Computed values

Crystal; Symmetry; Case; Theory; Remark; Calculated band gap [eV]; experiment
C4H4TlI3N2; P-1; -1.5% uniaxial strain along [010]; HSE06+D3(BJ); -; 2.89; -
BSe; No. 164; -; DFT (LDA); -; 1.66; -
ordered Cd₀.₈Hg₀.₂Te₀.₄Se₀.₆; No. 8; biaxially strained by +3% in the (100) plane, cell otherwise fixed; DFT-HSE06; -; 0.41; -
Ta2Ni2Au; P4/mbm; -; DFT-HSE06; -; 0.00; -
LaInH₆; No. 166; constrained to the LaRhH₆ lattice; DFT-r2SCAN; -; 0.00; -
LaHfNO2; I212121; at 2.5 GPa; HSE06@PBE; -; 3.69; LaHfNO2 (Pnma) at ambient pressure: band gap = 3.35 eV
ordered Sc₀.₂₅In₀.₂₅Al₀.₅N; No. 65; 3 GPa; DD-r2SCANH; -; 3.67; -
Ti₃NbW₂Ag₂; No. 25; 3 GPa; DFT-HSE06; -; 0.00; -
ErAgTe₂; No. 113; 2 GPa; DFT-HSE06; doubtful; 1.49; -
ordered AgIn₀.₅Al₀.₅STe₀.₅Se₀.₅; No. 1; -; r2SCAN-L; -; 1.06; -
K₂ZrTaN₆; No. 139; -; DFT-HSE06; -; 0.00; -
ordered Mg₀.₆Hg₀.₄S₀.₂Te₀.₈; No. 160; uniaxial strain ε = +2% along [1-100]; DFT-HSE06; -; 1.08; -
Zr₄FeCu₃; No. 123; -; DFT-HSE06; -; 0.00; -
AlGaSSe₂; No. 8; Cm-type order, 57% pairs of dissimilar atoms; DFT-HSE06; -; 2.72; -
Ba4AgAuO6; Cmcm; -; DFT-HSE06; -; 2.99; -
Cs₂HgTe₂; No. 12; -; AM05; -; 1.59; -
AgZnNbO₄; No. 82; -; DFT-HSE06; -; 3.72; -
HgPbZn₂S₃Se; No. 8; -; DFT-HSE06; -; 2.03; -
In3Al3P5Sb; P3m1; +3% biaxial strain in the (10-10) plane; DFT-HSE06; -; 0.00; -
stannite Cu2ZnSiTe4; I-42m; +2.4% biaxial strain in the (001) plane; M06-HF; -; 5.64; unstrained Cu2ZnSiTe4 (stannite, I-42m): band gap = 1.47 eV (300 K, direct)
LiN₃; No. 166; [0001]–[1-100] shear strain: +1.12%; HSEsol; -; 4.76; -
Nb2Cr4Mo3; P-3m1; -; AM05; -; 0.00; -
LaHI2; P63/mmc; -; rev-vdW-DF2+SOC; -; 2.72; -
Ti₂NbSiGe₅; No. 5; 8 GPa; HSE03; -; 0.00; -
AuCl₃; No. 14; (001) plane strained biaxially by +1%; r2SCAN+D3(BJ); -; 1.42; -
UCd₂O₅; No. 15; (001) plane strained biaxially by +1%; DFT-PBEsol; -; 1.96; -
KRuO₃; No. 148; -; OFR2; -; 0.00; -
Pt5GeP; P4/mmm; -; DFT-HSE06; -; 0.00; -
TiO2; Fd-3m; -; DFT-HSE06; -; 5.00; TiO2 (anatase, I41/amd): band gap = 3.23 eV
MgLa2SnO6; R-3; -; r2SCAN0; -; 7.22; -
Pb₂OF₂; No. 137; constrained to the Sn₂OF₂ lattice; DFT-r2SCAN; -; 2.98; -
CS2; P42/mnm; at 2 GPa; HSE06+D3; -; 3.37; -